[MACE-MPA-0 (machine-learned potential)] Ga2AlAs3 (space group Imm2), (010) surface, 18.3 Å film: E_surf = 0.6 J/m2
[PET-OMat-S (machine-learned potential)] Li2MgSi (space group P-43m), N substituting for Si, 1 in 8: substitutional energy = 1.0 eV
[PET-OMat-S (machine-learned potential)] CdZn₅S₆ (space group P3m1), neutral sulfur vacancy (site 1 of 6), pure-element reservoirs, 36-atom supercell: formation energy = 3.7 eV
[GGA-PBE] wurtzite InN (space group P63mc), (11-20) surface, 5.4 Å film: E_surf = 1.3 J/m2
[MACE-MPA-0+D3(BJ) (machine-learned potential)] Li₄PCl (space group R3̄m): mean atomic volume = 16 Å³ per atom
[GGA-PBE] (101̄0) wurtzite indium antimonide surface, 16.2 Å thick: E_surf = 0.3 J/m2
[TPSS] beryllium (Be) (space group Cmcm): density of states within about 0.4 eV of the Fermi energy = 0.066 states/eV per atom
[GGA-PBE] Zr₃TiO₈ (space group I4̄2m): E_f = -3.3 eV per atom
[PBE+D3] Ga₂TeSe (space group Cm): density of states within about 0.2 eV of the Fermi energy = 0.015 states/eV per atom
[HSE06@PBE] Si2N2O (space group Cmc21), neutral Si vacancy, 30-atom cell: theoretical largest E_g near the Fermi energy = 4.152 eV, theoretical energy gap between occupied and unoccupied states = 1.144 eV, net μ_spin per cell = 4 Bohr magnetons, largest on-site spin moment = 0.356 Bohr magnetons
[GGA-PBE] Pt₃Ni₅Si₈ (space group Pm), iron at the nickel position (site 5 of 5), sublattice concentration 1/10: a = 5.316 Å, cell length b = 3.459 Å, length of lattice vector c = 11.67 Å, mean distance between the dopant and its 10 nearest neighbours = 2.536 Å, lattice volume change on a per-atom basis = -0.380 %
[PET-OMat-S (machine-learned potential)] thorium silicate (ThSiO₄) (space group I4₁/amd): mean atomic volume = 14 Å³ per atom; vs experimental value: volume 13.39 Å³/atom (diffraction)
[DFT-LDA] SnGeS2 (space group Cm): E_f = -0.4 eV per atom
[AM05] MgZn₅O₆ (space group Cm), nitrogen at the oxygen position (site 5 of 6), N doping level: 16.7% (remark: doubtful): theoretical largest E_g near the Fermi energy = 0.831 eV
[SevenNet-0 (machine-learned potential)] (112̄0) Mn₂SbBi surface (space group P6̄m2), 8.4 Å thick: E_surf = 0.7 J/m2
[GGA-PBE] monoclinic hafnium oxide (space group P2₁/c), tantalum at the hafnium position, Ta doping level: 25%: net μ_spin per cell = 0.957 Bohr magnetons